| Compound | Symmetry | Case | Method | Remark | Energy of formation [eV/atom] | observed |
|---|---|---|---|---|---|---|
| ordered In2S2.5Se0.5 | C2 | - | DFT (LDA) | - | -0.63 | - |
| SnV4Ge5 | I-4 | - | DFT (r2SCAN) | - | 0.22 | - |
| NiPt2IrSi4 | Pm | - | DFT (LDA) | doubtful: it includes the strain energy of another functional's geometry | -0.70 | - |
| Co2Fe15Gd2 | R-3m | - | PBE+U | - | 0.01 | - |
| Zn2HgCdS4 | P1 | P1 configuration, 54% heteroatomic pairs | DFT (PBEsol) | - | -0.59 | - |
| ordered Hf0.5Zr0.5O2 | Cmmm | - | DFT (LDA) | doubtful: it includes the strain energy of another functional's geometry | -3.86 | - |
| AuNi3 | Pm-3m | - | DFT (r2SCAN) | doubtful: it includes the strain energy of another functional's geometry | 0.11 | - |
| Ti3W3Al2C4 | P-3m1 | - | DFT (LDA) | doubtful: it includes the strain energy of another functional's geometry | -0.55 | - |
| Sn2Zn3Ag3 | Pmm2 | - | DFT (PBEsol) | - | 0.03 | - |
| La2BiAlO6 | R-3 | - | DFT (PBEsol) | doubtful: it includes the strain energy of another functional's geometry | -2.82 | - |
| In2FBr | P4/mmm | - | DFT (PBEsol) | - | -0.91 | - |
| LuS | F-43m | - | PBE+D3(BJ) | - | -1.58 | LuS (Fm-3m): formation enthalpy -416.6 kJ/mol (powder, 298 K, Knudsen effusion mass spectrometry with Gibbs-Duhem integration) |